When the (001) surface of Mg17AuAl11 (Cm) is calculated with DFT-r2SCAN, the r²SCAN adsorption energy E_ads of molecularly adsorbed NH3 is -0.88 eV.
When FePrSi2 (Cmcm) is calculated with DFT-r2SCAN, the modulus of elasticity in shear is 70 GPa and the Young's modulus (Y) is 170 GPa.
We ran DFT-r2SCAN on Mg3SSe2 (33-1) (Cc) and found that its surface energy per unit area is 0.58 J/m².
We ran DFT-r2SCAN on purple plague (Al2Au) (Fm-3m) and found that its net spin moment is 0.00 Bohr magnetons per atom.
We ran DFT-r2SCAN on As5Sc6Se (C2/m) and found that its volume is 20.5 A^3/atom.
When GdCoAl5 (P4/mmm) is calculated with r2SCAN+rVV10, the ρ is 4.88 g/cm3, the formation energy with respect to competing phases is 23 meV atom⁻¹, the cohesive energy E_c is 4.44 eV/atom and the electronic DOS g(E_F) is 0.26 per eV per atom.
When HoBi (Fm-3m) is calculated with DFT-r2SCAN, the volume is 30.9 A^3/atom. Experiment gives it a volume of 30.20 Å³/atom (diffraction).
We ran r2SCAN+rVV10 on InSn3Y2 (Cmmm) and found that its net spin moment is 0.00 Bohr magnetons per atom.
When GaLuO3 (P63cm) is calculated with r2SCAN+rVV10, the E_f is -3.05 eV/atom.
We ran DFT-r2SCAN on the (001) surface of ZrVGe (P4/nmm) and found that its surface energy per unit area is 2.07 J/m².
We ran DD-RSH-CAM with spin-orbit coupling on As2O8Pb3 (R-3m) and found that its calculated band-gap energy is 4.79 eV.
We ran DFT-HSE06 on Cu2Te3Y (C2/m) and found that its net spin moment is 0.00 Bohr magnetons per atom.
We ran RPA on RPBE's orbitals, for r2SCAN's lowest face on Ca2CuAg (Amm2) and found that its surface energy in the random phase approximation is 0.62 J/m².
When B2Ba2MgO6 (R-3m) is calculated with DFT-r2SCAN, the modulus of elasticity in shear is 27 GPa and the Young's modulus (Y) is 74 GPa.
When Ca2In (P63/mmc) is calculated with DFT-r2SCAN, the bulk modulus is 31 GPa.
When In2SbSe (P4/mmm) is calculated with r2SCAN+rVV10, the ρ is 6.85 g/cm3, the formation energy with respect to competing phases is 65 meV atom⁻¹, the cohesive energy E_c is 3.06 eV/atom and the electronic DOS g(E_F) is 0.29 per eV per atom.